Simulation summary

When a nanosheet of skippenite (Bi2Se2Te) (1L) is calculated with PBE+D3(BJ), the calculated band gap Eg is 1.18 eV. When bulk Bi2Se2Te (alloy, R-3m) is measured, the band gap is 0.25 eV (ARPES at 10-80 K). When a sheet of GeSb2Se2Te2 in R3m (1 layer) is calculated with r²SCAN+rVV10, the calculated band gap Eg is 0.00 eV. When a nanosheet of PbBrI in R3m (1L) is calculated with HSE06@PBE, the calculated band gap Eg is 3.49 eV. We ran PBE+D3(BJ) on a nanosheet of ordered SnSe0.75S0.25Te and found that its calculated band gap Eg is 0.00 eV. We ran r²SCAN on Cd2SnGeO6 in R3 and found that its calculated band gap Eg is 1.52 eV. When ordered SrSe0.5S0.5 in P4/mmm is calculated with GGA-PBE, the calculated band gap Eg is 2.36 eV. We ran GW (G0W0 from PBE) on quartz-type germanium dioxide and found that its calculated band gap Eg is 5.64 eV. When GeO2 (P3221) is measured, the band gap is 6.6 eV (hexagonal, quartz type). We ran GGA-PBE on a (100) slab of Fe-Pt-Ni compound FePtNi in Imm2 (6.7-Å-thick slab) and found that its calculated band gap Eg is 0.00 eV. We ran DFT-LDA on a (11-20) slab of Pt-Au compound PtAu in P-6m2 (12.5-Å-thick slab) and found that its calculated band gap Eg is 0.00 eV. When bulk Au0.5Pt0.5 (alloy) is measured, the band gap is 0 eV (metallic, no gap). We ran HSE03 on a (11-20) slab of scandium gallium aluminum nitride (ScGaAlN3) in P3m1 (6.4-Å-thick slab) and found that its calculated band gap Eg is 2.79 eV. When a (001) slab of fcc palladium (7.8-Å-thick slab) is calculated with revPBE, the calculated band gap Eg is 0.00 eV. As measured, bulk Pd (Fm-3m) has a band gap of 0 eV (a metal, no gap). When a nanosheet of GaTeCl in Pnnm (1L) is calculated with HSE06@PBE, the calculated band gap Eg is 3.05 eV. We ran DFT-LDA on a (11-20) slab of tantalum lead selenide (TaPbSe2) in P-6m2 (5.1-Å-thick slab) and found that its calculated band gap Eg is 0.00 eV. In the lab, bulk TaPbSe2 (P-6m2) shows a band gap of 0 eV (a metal, no gap). When ordered ScGa0.5Al0.5O3 in R3 is calculated with GW (G0W0 from PBE), the calculated band gap Eg is 6.33 eV. When delta-GaSe in P63mc is calculated with DFT-LDA, the calculated band gap Eg is 0.73 eV. As measured, GaSe (P63mc) has a band gap of 2.3 eV (film, 3 layers, 77 K, scanning tunnelling spectroscopy). We ran vdW-DF-C09 on a (10-11) slab of Au-Cu compound AuCu4 in R-3m (4.6-Å-thick slab) and found that its calculated band gap Eg is 0.00 eV.